DFT results

- Fe3S4 (I-42m): r²SCAN density ρ 3.46 g cm⁻³, decomposition energy (negative if stable) 37 meV/atom, cohesion energy 4.20 eV/atom; vs observed: Fe3S4 (greigite, Fd-3m): density = 4.079 g/cm³ (X-ray)
- MgV₂O₄ (P2₁/c): r²SCAN+U maximum atomic magnetic moment μ_max 1.48 Bohr magnetons, volume magnetization μ0M 0.00 T, magnetic energy difference ΔE = E_other − EFM (lowest-energy other order) -1 meV per magnetic atom; vs observed: MgV2O4 (tetragonally distorted spinel, I-4m2): ordered moment = 0.47 μB (for V, neutron diffraction)
- Li₃BiO₄ (C2/m): a learned potential, on a structure that the potential relaxed and DFT didn't V_MLIP (MLIP-relaxed geometry, not DFT-relaxed) 9.99 Å³/atom, energy of formation ΔEf from a machine-learned interatomic potential at the geometry optimized with that potential rather than DFT -1.691 eV/atom, MLP-predicted formation energy with respect to competing phases for a structure relaxed by the MLP only, without DFT 21 meV/atom
- SrGd₂Fe₂O₇ (I4/mmm): r²SCAN+U maximum atomic magnetic moment μ_max 6.85 Bohr magnetons, volume magnetization μ0M 0.00 T, magnetic energy difference ΔE = E_other − EFM (lowest-energy other order) -163 meV per magnetic atom
- CdVO3 (Pnma): r²SCAN+U atomic volume 13.4 Å³/atom; vs observed: volume = 13.39 Å³/atom (diffraction)
- Rb₂CrCl₄F₂ (I4/mmm): r²SCAN+rVV10 theoretical bandgap 0.60 eV
- PbBiO2I2 (P4/mmm): r²SCAN+rVV10 atomic volume 26.2 Å³/atom
- U₅CN₃ (R3m): r²SCAN ΔEf -0.96 eV/atom
- PdSbO₄ (Cmmm): r²SCAN theoretical bandgap 0.00 eV
- Mg3PN (Pm-3m): the Wannier-Mott model (on r²SCAN's masses and permittivity) theoretical exciton binding energy Eb accounted for in the optical band gap 0.03 eV
- NbCrB₄ (P6/mmm): r²SCAN ΔEf -0.57 eV/atom
- full-Heusler Ru₂NbGa: GGA-PBEsol net spin moment 0.00 Bohr magnetons per atom